Q: What does PET-OMAD-S (machine-learned potential) give for a sheet of WAsBr (+2% biaxial strain in its plane)?
A: The energy relative to the unstrained cell is 7.718 meV/atom and the mean in-plane stress, positive in tension is 1.960 N/m.

Q: What does PBEsol0 give for Zn5MgO6 [P-3m1, no. 164] (uniaxial [11-20] strain of -2%)?
A: The computed smallest direct gap is 3.439 eV.

Task: estimate the r2SCAN+D3(BJ)-ATM result for Li4AsH [I41/a, no. 88] (uniaxial [001] strain of -1.5%).
Answer: lowest optical phonon at the zone centre (negative if imaginary) 88.19 cm⁻¹, mean electronic relative permittivity 6.150 and long-wavelength refractive index (mean over directions) 2.480

When CuAlO2 (R-3m) is measured, the hole mass is 0.9 m_e (delafossite 3R, single crystal, in the basal plane, 300 K, ARPES).
Q: What does PBEsol+U+D3 give for delafossite CuAlO2 [R-3m] (remark: doubtful)?
A: The hole mass (harmonic mean over directions) is 2.886 m_e.

Experimentally, unstrained HfO2 (P21/c) has a highest zone-centre phonon of 773 cm⁻¹ (Raman scattering).
Task: estimate the DFT-PBEsol result for hafnium dioxide [P42/nmc, no. 137] ((001) biaxial strain, ε = +4.5%) (remark: without LO-TO splitting).
Answer: highest zone-center phonon frequency 635 cm-1

Task: estimate the PET-OMat-S (machine-learned potential) result for Cu3NiPt [R3m, no. 160] ((0001) biaxial strain, ε = +1%).
Answer: volume 12.8 Å³/atom

Task: estimate the DFT-PBEsol result for ZrHfPb2O6 [P4/mmm, no. 123].
Answer: formation energy -2.58 eV/atom

Q: What does GFN1-xTB (tight binding) give for Si5C3Ge2 [I-4m2, no. 119] ((001) biaxial strain, ε = -3%)?
A: The density of states within about 0.2 eV of the Fermi level is 0.167 states/eV per atom.

Q: What does PET-OMAD-S (machine-learned potential) give for NiCo2Si6 [I4/mmm, no. 139] (uniaxial [110] strain of -2%)?
A: The volume is 12.5 Å³/atom.

In experiments on ZrS (P4/nmm), the volume is 19.88 Å³/atom (diffraction).
Task: estimate the MACE-MPA-0 (machine-learned potential) result for rock-salt ZrS [Fm-3m].
Answer: volume 17.9 Å³/atom

Task: estimate the DFT (LDA) result for NbVTaCN2 [Amm2, no. 38] ((010) biaxial strain, ε = -1.5%).
Answer: computed band gap 0.00 eV

Task: estimate the DFT-PBEsol result for Ge5Si3 [P3m1] (-3.6% uniaxial strain along [0001]) (remark: without LO-TO splitting).
Answer: highest zone-center phonon frequency 477 cm-1

Task: estimate the r2SCAN+rVV10 result for a nanosheet of gallium monotelluride.
Answer: electron affinity 3.72 eV

Q: What does DFT-PBE give for zinc germanium dinitride [R3m, no. 160] (+1.6% (0001) biaxial strain, out-of-plane dimension fixed)?
A: The energy relative to the unstrained cell is 6.664 meV/atom and the mean in-plane stress, positive in tension is 5.295 GPa.

Task: estimate the DFT-PBE result for Al2InSc2N5 [R-3m, no. 166] (remark: doubtful: it includes the strain energy of another functional's geometry).
Answer: formation energy -1.11 eV/atom

Q: What does DFT-PBE give for Ho2Ni17C3 [R-3m]?
A: The formation energy is -0.12 eV/atom.